First-principles data

compound	symmetry	case	method	mean atomic volume [Å³/atom]	measured
zinc-blende AlAs	F-43m	+0.5% biaxial strain in the (001) plane	CHGNet 0.3.0 (machine-learned potential)	23.6	unstrained AlAs (F-43m): volume = 22.67 Å³/atom (diffraction)